Within v2-sregTM, Li5InO4 [C2/m] is found to have a theoretical smallest direct gap of 2.527 eV.

CuAuCdGeS3Te [P1] (at 1 GPa) was studied in HSEsol, where its theoretical smallest direct gap equals 0.843 eV.

Experimentally, unstrained CdSe (zincblende, F-43m) has a band gap of 1.7 eV (300 K). zinc-blende cadmium selenide [F-43m, cubic] (under biaxial strain of +1% in the (110) plane) was studied in GLLB-SC, where its theoretical smallest direct gap equals 1.280 eV.

Rb<sub>2</sub>PbSb<sub>2</sub> [Ibam, orthorhombic] was studied in PBEsol, where its theoretical smallest direct gap equals 0.240 eV.

In2GaAsSb2 [P-4m2] was studied in B3PW91 (remark: doubtful: the run may have ended in a false, metastable or unconverged electronic or spin state), where its theoretical smallest direct gap equals 0.314 eV.

Ba2LaTaO6 [P21/c] was studied in PBEsol, where its theoretical smallest direct gap equals 3.732 eV.

scandium tantalate [C2/c, monoclinic] was studied in GW (G0W0@HSE06), where its theoretical smallest direct gap equals 6.157 eV.

When SrHfO3 (Pnma) is measured, the band gap is 6.1 eV (film, spectroscopic ellipsometry). strontium hafnate [R-3c, rhombohedral] was studied in DD-RSH-CAM, where its theoretical smallest direct gap equals 7.207 eV.